| Compound | Symmetry | Case | Method | Remark | Result | lab value |
|---|---|---|---|---|---|---|
| rhombohedral ordered HfS<sub>1.75</sub>Se<sub>0.25</sub> | R3m | - | DFT (PBE) | - | calculated smallest direct gap 0.555 eV | - |
| dolomite-type MgCdC2O6 | R-3 | +5.4% shear strain between [1-100] and [0001] | MACE-MPA-0 (machine-learned potential) | - | energy relative to the unstrained cell 3.660 meV/atom; shear stress 2.014 GPa | - |
| NaCl-type CdS | - | - | MACE-MPA-0+D3(BJ) (machine-learned potential) | - | formation energy -0.64 eV per atom | CdS (greenockite, P63mc): formation enthalpy -161.9 kJ/mol (298.15 K) |
| monoclinic Sb<sub>2</sub>As<sub>2</sub>Se<sub>3</sub>Te<sub>3</sub> | Pm | -2.4% uniaxial strain along [100] | PBE+D3(BJ) | - | energy relative to the unstrained cell 1.670 meV/atom; uniaxial stress, positive in tension -0.803 GPa | - |
| triclinic CsRb<sub>2</sub>V<sub>3</sub>O<sub>6</sub> | P1 | - | PBE+U | - | largest spin moment on one atom 1.840 μB | - |
| wolframite-type MgWO<sub>4</sub> | - | +0.8% biaxial strain in the (100) plane | DFT (PBEsol) | - | lattice constant a 4.655 Å; lattice constant b 5.727 Å; lattice constant c 4.972 Å; density 6.819 g/cm³; mean distance to the nearest neighbour 1.885 Å; shortest distance from W to its first shell of neighbours 1.805 Å | MgWO4 (wolframite, P2/c): a = 4.689, b = 5.675, c = 4.928 Å (powder x-ray diffraction, on the paper's own axes); unstrained MgWO4 (P2/c): density 6841 kg/m³ |
| tetragonal Sr<sub>2</sub>NiVO<sub>6</sub> | P4/mmm | - | PET-OMat-S (machine-learned potential) | - | elastic constant C44 83.57 GPa; Poisson's ratio (Hill average) 0.244; longitudinal speed of sound in a polycrystal 6.676 km/s; transverse speed of sound in a polycrystal 3.885 km/s; elastic Debye temperature 562.1 K | - |
| orthorhombic NaTaO<sub>3</sub> | Pnma | at 8 GPa | DFT-LDA | - | calculated band gap 2.91 eV | NaTaO3 (perovskite, Pnma) at ambient pressure: band gap 4.0 eV (powder, diffuse reflectance) |
| tetragonal Fe<sub>2</sub>CoPd | P4/mmm | -2.4% uniaxial strain along [001] | DFT (PBEsol) | - | lattice constant a 2.721 Å; lattice constant c 6.508 Å; density 9.550 g/cm³; mean distance to the nearest neighbour 2.468 Å; shortest distance from Fe to its first shell of neighbours 2.413 Å; longest distance from Fe to its first shell of neighbours 2.914 Å | - |
| trigonal PbGe<sub>2</sub>Se<sub>3</sub> | P-3m1 | - | PW91 | doubtful: it includes the strain energy of another functional's geometry | formation energy -0.32 eV per atom | - |
| sinoite (Si<sub>2</sub>N<sub>2</sub>O) | - | -3% biaxial strain in the (001) plane, other dimensions held | DFT (PBEsol) | - | energy relative to the unstrained cell 20.48 meV/atom; mean in-plane stress, positive in tension -8.595 GPa | - |
| GaSe | - | nanosheet | r²SCAN+SOC | - | formation energy -0.68 eV per atom | - |
| monoclinic SnAl<sub>6</sub> | C2/m | - | DFT (PBEsol) | - | density 3.723 g/cm³; mean distance to the nearest neighbour 2.847 Å; lattice constant a 9.401 Å; lattice constant b 2.969 Å; lattice constant c 9.002 Å; β of the conventional cell 95.04 ° | - |
| tetragonal Co<sub>4</sub>NiSi<sub>10</sub> | I4/mmm | -2% biaxial strain in the (110) plane | PET-OMat-S (machine-learned potential) | - | volume 12.7 Å³ per atom | - |
| tetragonal RbLaHf<sub>2</sub>O<sub>6</sub> | P4/mmm | - | MACE-MPA-0 (machine-learned potential) | without LO-TO splitting | highest zone-center phonon frequency 769 cm⁻¹ | - |
| tetragonal Sr<sub>2</sub>CaZr<sub>2</sub>O<sub>7</sub> | I4mm | - | r2SCAN meta-GGA | doubtful: it includes the strain energy of another functional's geometry | formation energy -3.48 eV per atom | - |